First-principles data

compound  symmetry  case  method  remark  result  observed
tetragonal Ru₂CoCuAl₄  P4mm  -  r2SCAN meta-GGA  -  density of states within about 0.2 eV of the Fermi level 0.436 states/eV per atom; spin polarisation near the Fermi level 11.58 %; largest spin moment on one atom 0.675 μB  -
tetragonal Pr₂Fe₂O₃Se₂  I4/mmm  -  DFT (PBEsol)  -  lattice constant a 3.938 Å; density 7.170 g/cm³; mean distance to the nearest neighbour 2.267 Å; shortest distance between two atoms 1.969 Å  a = 4.044 Å (powder, 295 K, X-ray Rietveld refinement)
In5Sn2  C2/m  -  r2SCAN meta-GGA  doubtful  density of states within about 0.2 eV of the Fermi level 0.422 states/eV per atom  -
orthorhombic tantalum pentoxide  Cmmm  substitutional Mg impurity at the Ta site (Mg_Ta), 1 out of 8  r2SCAN meta-GGA  -  lattice constant a 3.849 Å; lattice constant b 12.99 Å; lattice constant c 3.901 Å; mean distance from the doped site to its 6 nearest neighbours 2.053 Å; change in volume per atom 1.042 %  -
trigonal Ba₅Cr₅O₁₄  P3̄m1  -  DFT (PBEsol)  not the ground state  largest spin moment on one atom 2.008 μB  ordered moment 2.1 μB (5-layer polytype, for Cr, 5 K, neutron powder diffraction)
HfZrC  P3m1  (11-20) surface, 6.5 Å film  HISS  -  work function 3.23 eV  -
rhombohedral Ge₂HfTiO₆  R3m  -  MACE-MPA-0 (machine-learned potential)  without LO-TO splitting  highest zone-center phonon 725 cm⁻¹  -
trigonal Si₈Ge₅Sn₃  P3m1  neutral Si antisite on the Ge site (Si_Ge) (site 5 of 5), 64-atom cell, μi = μi(pure element)  vdW-DF-C09  doubtful: it includes the strain energy of another functional's geometry  formation energy 0.02 eV  -
tetragonal RuCoNiAl  I4̄m2  (100) facet, 5.4 Å thick film  MACE-MPA-0 (machine-learned potential)  -  surface energy 2.30 J/m²  -
tetragonal pentatitanium trisilicide  I4/mcm  neutral interstitial C (Cᵢ), calculated in a cell of 32 atoms  HSE06 hybrid DFT  -  density of states within about 0.4 eV of the Fermi level 0.667 states/eV per atom  -
orthorhombic Mg₃WN₃  Cmcm  -  HSE06 hybrid DFT  doubtful  theoretical band gap 1.03 eV  -
rhombohedral Y₃C  R3̄m  (112̄0) facet, 5.3 Å thick film  HSE06 hybrid DFT  -  density of states within about 0.2 eV of the Fermi level 0.980 states/eV per atom  -
CaZn11  I41/amd  Cd substituting for Zn (site 1 of 3), 1 in 22  DFT-LDA  -  density of states within about 0.4 eV of the Fermi level 0.199 states/eV per atom  -
orthorhombic ScZnSn  Pnma  -  HSE06 hybrid DFT  -  density of states within about 0.4 eV of the Fermi level 0.422 states/eV per atom  -
ThCr2Si2-type BaRu₂As₂  -  (101) facet, 11.8 Å thick film  r²SCAN+rVV10  -  work function 4.25 eV  -
rhombohedral Mg₅Ni₃O₈  R3̄m  -  DD-PBE0  -  theoretical widest gap near the Fermi level 4.868 eV; theoretical gap between filled and empty levels 4.868 eV; largest spin moment on one atom 1.676 μB  -